| Crystal | Symmetry | Case | measured | Method | Remark | Result |
|---|---|---|---|---|---|---|
| orthorhombic SnGeSi4 | Imm2, #44 | (001) plane strained biaxially by -2.25% | - | LDA | - | average volume per atom 22 Å³/atom |
| SnSe2 | - | sheet, +1.5% biaxial strain in its plane | - | PBEsol | - | VBM depth below vacuum 6.1 eV |
| trigonal InGa2SbAs2 | P3m1, #156 | - | - | HSE06 | - | calculated band gap 0.0 eV |
| cubic CsGeBr3 | Pm-3m | - | - | LDA | - | m_h* (harmonic average over directions) 0.030 m_e |
| trigonal SnHf3Se2Te6 | P3m1, #156 | - | - | LDA | - | density of electronic states g(E) within roughly 0.4 eV on either side of the Fermi level 0.529 states/eV per atom |
| rhombohedral GeCSi6 | R3, #146 | (0001) plane strained biaxially by -3% | - | PBE | - | density of electronic states g(E) within roughly 0.2 eV on either side of the Fermi level 0.162 states/eV per atom; energy difference ΔE with respect to the unstrained lattice 17.15 meV/atom; half-trace of the in-plane stress tensor (compression negative) -5.585 GPa |
| tetragonal RuCuAl4 | P4/mmm, #123 | - | - | PW91 | - | density of electronic states g(E) within roughly 0.2 eV on either side of the Fermi level 0.351 states/eV per atom |
| simple cubic elemental bismuth | - | - | Bi (α-As type, R-3m): Poisson's ratio = 0.33 | PBEsol | - | C44 4.62 GPa; Poisson's ratio (Hill) 0.351 |
| cubic LaScIr4 | F-43m, #216 | - | - | optB88-vdW | - | density of electronic states g(E) within roughly 0.2 eV on either side of the Fermi level 0.606 states/eV per atom |
| sylvanite AuAgTe4 | - | - | highest zone-centre phonon = 158 cm⁻¹ (300 K, polarized Raman) | r2SCAN | without LO-TO splitting | highest Γ-point phonon frequency 170 cm^-1 |
| trigonal CuBr2 (cupric bromide) | P-3m1, #164 | - | CuBr2 (C2/m): ordered moment = 0.39 μB (for Cu, 1.8 K, neutron powder diffraction) | rev-vdW-DF2 | - | density of electronic states g(E) within roughly 0.2 eV on either side of the Fermi level 1.141 states/eV per atom; mean Fermi velocity ⟨v_F⟩ 1.773 10⁵ m/s; spin polarization around the Fermi energy -70.34 %; largest local spin magnetic moment μ_spin 0.414 μB |
| trigonal Mg2CdPAs | P3m1, #156 | (0001) plane strained biaxially by -1.2% | - | PBE | - | lattice parameter along the a axis 4.195 Å; cell length c 6.853 Å; density 4.245 g/cm3; mean nearest-neighbor separation 2.665 Å; shortest Cd–neighbor distance in the first coordination shell 2.667 Å; distance from cadmium to the furthest atom in its first coordination sphere 2.709 Å |
| VS2 | - | sheet, +3% biaxial strain in its plane | - | SevenNet-l3i5+D3(BJ) (machine-learned potential) | - | energy difference ΔE with respect to the unstrained lattice 20.53 meV/atom; mean in-plane 2D stress (positive = tensile) 3.664 N/m |
| VFeNiSi | I-4m2 | at 8 GPa | - | PBE | - | calculated band gap 0.0 eV |
| CsKPb2I6 | P4/mmm | - | - | PBEsol | - | average volume per atom 49 Å³/atom |
| trigonal In6AsSb5 | P3m1, #156 | (0001) plane strained biaxially by +2% | - | r2SCAN | - | lattice strain perpendicular to the (0001) planes -1.251 % |
| tetragonal KNaFeF4 | I4mm, #107 | -1% uniaxial deformation along [001] | - | PBEsol | - | average volume per atom 15 Å³/atom |
| tetragonal Pb2ZrSnO6 | P4/mmm, #123 | at 8 GPa | - | r2SCAN | - | average volume per atom 13 Å³/atom |
| cubic Mn3ZnN | Pm-3m, #221 | - | - | r2SCAN | - | total magnetic moment per atom 2.0 μ_B/atom |
| monoclinic HfMoO5 | Pm, #6 | (001) plane strained biaxially by -1.5% | - | PBEsol | - | m_h* (harmonic average over directions) 1.875 m_e; energy difference ΔE with respect to the unstrained lattice 5.485 meV/atom; half-trace of the in-plane stress tensor (compression negative) -4.038 GPa |
| orthorhombic InAlPAs | Pmm2, #25 | -0.5% uniaxial deformation along [001] | - | PBEsol | - | lattice parameter along the a axis 4.074 Å; b 4.101 Å; cell length c 5.743 Å; density 4.287 g/cm3; mean nearest-neighbor separation 2.450 Å; shortest As–neighbor distance in the first coordination shell 2.459 Å |
| TaSbO5 | Pmc21 | - | - | MACE-MPA-0+D3(BJ) (machine-learned potential) | doubtful | Voigt–Reuss–Hill shear modulus 79.72 GPa; aggregate Young's modulus Y (VRH) 209.6 GPa; Poisson's ratio (Hill) 0.315; isotropic aggregate V_P 6.760 km/s; transverse elastic wave velocity in the polycrystal 3.514 km/s; elastic-constant Debye temperature T_D 485.1 K |
| tetragonal Ba2SrCaTi4O12 | I4/mmm, #139 | (110) plane strained biaxially by -2% | - | LDA | - | calculated smallest valence-to-conduction band gap at the same k-point 1.893 eV |
| orthorhombic RuAsP | Pmn2_1, #31 | under uniaxial strain of -2.25% in the [001] direction, other dimensions fixed | unstrained RuAsP (phase not stated): band gap = 0.8 eV | r2SCAN | - | calculated band gap 0.5 eV |
| rhombohedral ordered Sn0.125Ge0.125Si0.75 | R3m, #160 | (0001) plane strained biaxially by +3.6% | - | PBE | - | softest optical mode frequency at q = 0 (negative if unstable) 94.37 cm^-1 |
| orthorhombic Ti3Co2Ni2Si5 | Pmm2, #25 | - | - | MACE-MPA-0 (machine-learned potential) | - | B_0 148 GPa |
| tetragonal Li3Sb (trilithium antimonide) | P4/mmm, #123 | - | - | PET-OMat-S (machine-learned potential) | - | softest optical mode frequency at q = 0 (negative if unstable) 207.2 cm^-1 |
| cubic ordered Ge0.5Sn0.5O2 | F-43m, #216 | - | - | rigid-ion Morse (force field) | - | average volume per atom 25 Å³/atom |
| TiNbRh4 | F-43m | - | - | TPSS | doubtful: it includes the strain energy of another functional's geometry | formation enthalpy -0.2 eV/atom |
| orthorhombic HfGe3O8 | Amm2, #38 | - | - | PBEsol | - | calculated band gap 1.7 eV |
| orthorhombic Co2Ge (dicobalt germanide) | Pnma, #62 | - | - | r2SCAN+rVV10 | - | density of electronic states g(E) within roughly 0.4 eV on either side of the Fermi level 0.737 states/eV per atom; spin polarization around the Fermi energy -44.44 %; largest local spin magnetic moment μ_spin 1.203 μB |
| tetragonal Fe6CoNi5 | P4/mmm, #123 | (001) plane strained biaxially by +2% | - | MEAM (force field) | - | energy difference ΔE with respect to the unstrained lattice 7.396 meV/atom; half-trace of the in-plane stress tensor (compression negative) 4.685 GPa |